- Ba4CaS5 (space group R-3m): DFT (PBEsol) bulk modulus 49 GPa
- zinc-blende SiC: r2SCAN meta-GGA bulk modulus 227 GPa [measured: bulk modulus = 221 GPa (zinc-blende (B3, 3C), powder, 300 K, in situ synchrotron XRD)]
- RbBaSrO₆Br (space group R3m, #160): MACE-MPA-0 (machine-learned potential) bulk modulus 46 GPa
- MgZrAu₂ (space group P6₃/mmc, #194): PET-MAD-S 1.6 (machine-learned potential) bulk modulus 111 GPa
- TaB₂ (space group Pmmn, #59): MACE-MPA-0 (machine-learned potential) bulk modulus 234 GPa [measured: TaB2 (AlB2-type hexagonal, P6/mmm): bulk modulus = 336.3 GPa (powder, equation of state from high-pressure X-ray diffraction)]
- Ti3CuB4 (space group Pmmm): DFT (PBEsol) bulk modulus 220 GPa
- YCuPdIn (space group F4̄3m, #216): HSE06 hybrid DFT bulk modulus 96 GPa
- TiCuPtAl (space group F4̄3m, #216): PET-OMat-S (machine-learned potential) bulk modulus 160 GPa